DFT results

## Hf<sub>4</sub>AlP [I422], (100) surface, d<sub>slab</sub> = 9.8 Å
HISS results
theoretical band gap: 0.0 eV

## MoGeO<sub>2</sub> [R-3m], (11-20) surface, d<sub>slab</sub> = 5.6 Å
PBEsol+DMFT results
theoretical band gap: 0.0 eV

## CdZn<sub>4</sub>S<sub>5</sub> [Imm2], (100) surface, d<sub>slab</sub> = 7.7 Å
HSEsol results
theoretical band gap: 3.3 eV
measured: CdZn4S5 (alloy, F-43m): band gap 3.25 eV (film, 190 nm, optical absorption)

## Mn<sub>3</sub>Ga<sub>2</sub>Al [Cmmm], (100) surface, d<sub>slab</sub> = 3.8 Å
HISS results
theoretical band gap: 0.0 eV

## VHf<sub>2</sub>Se<sub>2</sub>S<sub>4</sub> [C2/m]
LDA results
theoretical band gap: 0.0 eV

## Nb<sub>5</sub>O<sub>2</sub> [I4/mmm]
r2SCAN+rVV10 results
theoretical band gap: 0.0 eV

## AgAu<sub>3</sub>Al<sub>4</sub>O<sub>8</sub> [Imm2]
AM05 results
theoretical band gap: 0.7 eV

## Ag3CuIn3 [P63/mmc], (10-10) surface, 14.4 Å film
HSEsol results
theoretical band gap: 0.0 eV